Calculated properties

1. B1 TaC: vdW-DF-cx electronic DOS in a window of about ±0.2 eV centered on the Fermi energy 0.314 states/eV per atom, mean carrier speed at the Fermi energy 9.628 10⁵ m/s
2. TiTaC (P3m1): PET-OMat-S (machine-learned potential) (remark: doubtful: the cell is unstable against strain in DFT) elastic stiffness constant C$_{44}$ 54.08 GPa, Poisson's ratio (Hill) 0.303, polycrystalline longitudinal elastic wave velocity v$_l$ 5.478 km/s, transverse acoustic velocity v$_T$ in polycrystalline form 2.912 km/s, θ$_D$ from elastic constants 406.4 K
3. cassiterite (SnO$_2$), under biaxial strain of -1% in the (001) plane: PBEsol elastic stiffness constant C$_{33}$ 407.8 GPa, elastic stiffness constant C$_{44}$ 93.70 GPa, elastic strain energy 2.452 meV atom⁻¹, average in-plane stress (σ$_{xx}$ + σ$_{yy}$)/2 (tensile > 0) -2.928 GPa, Poisson's ratio (Hill) 0.311 [lab value: unstrained SnO2 (P42/mnm): C33 449 GPa (single crystal, ultrasonic pulse superposition), C44 103 GPa (single crystal, ultrasonic pulse superposition), Poisson's ratio 0.291 (polycrystal, 293 K)]
4. MgGeN$_2$ (R3m), under biaxial strain of +0.75% in the (0001) plane: PBEsol on HSE06 bands+SOC mean mobility of electrons over crystal directions at room temperature 870.0 cm2/V·s, average electron mobility μ$_e$ parallel to the strain plane at room temperature 961.6 cm2/V·s, electron mobility μ$_e$ normal to the strain plane at room temperature 686.7 cm2/V·s